Computed values

intermetallic Ti3Zn2In (space group #123)
functional: GGA-PBEsol
remark: without LO-TO splitting
highest optical phonon frequency at Γ: 249 cm-1

CdLa3O (space group Pm-3m)
functional: GGA-PBEsol
volume: 25 Å³ per atom

scandium indium nitride ScInN2 (space group #115)
functional: HSE
ΔH_mix relative to InN (F-43m) and ScN (F-43m): -2.482 meV per atom

intermetallic MnCo2Al3 (space group #123)
functional: HSE
electronic DOS in a window of about ±0.2 eV centered on the Fermi energy: 0.252 states/eV per atom
spin polarisation near the Fermi level: -36.43 %
largest local spin magnetic moment μ_spin: 3.513 Bohr magnetons

intermetallic Nb3IrNi2 (space group #123)
functional: vdW-DF2
volume: 16 Å³ per atom

CdMg2O6Te (space group #146)
functional: r²SCAN
average electron effective mass: 0.35 m₀

intermetallic Ti2MoAl (space group #131)
functional: PET-OMAD-S (machine-learned potential)
bulk modulus: 140 GPa

intermetallic Mo3Ag (space group #71)
functional: optB88-vdW
formation energy: 0.4 eV/atom

Zr4CdAg (space group P4/mmm)
functional: MACE-MPA-0 (machine-learned potential)
lowest optical-branch frequency at the BZ center (negative for an imaginary mode): 59.83 cm-1

CIN (space group #160), under 1 GPa
functional: DFT-LDA
remark: without LO-TO splitting
highest optical phonon frequency at Γ: 2158 cm-1
expt.: CIN (R3m) at ambient pressure: highest zone-centre phonon 2172 cm⁻¹ (78 K, Raman)

GeSi3Ta4 (space group #12)
functional: optB86b-vdW
electronic DOS in a window of about ±0.2 eV centered on the Fermi energy: 0.389 states/eV per atom

intermetallic MoIrPt8 (space group #83)
functional: GGA-PBEsol
bulk modulus: 302 GPa

scandium gallium nitride Sc4Ga3N7 (space group #160)
functional: PET-OMat-S (machine-learned potential)
remark: without LO-TO splitting
highest optical phonon frequency at Γ: 652 cm-1

Sr3InO (space group Pm-3m), -1% biaxial strain in the (001) plane
functional: HSE
remark: without LO-TO splitting
highest optical phonon frequency at Γ: 231 cm-1

intermetallic Mg3Au2In (space group #123)
functional: HSE
calculated band gap: 0.0 eV

Si-III, +1.2% axial strain in the [111] direction
functional: GFN1-xTB (tight binding)
elastic strain energy: 0.893 meV per atom
uniaxial stress (+ tensile, − compressive): 1.201 GPa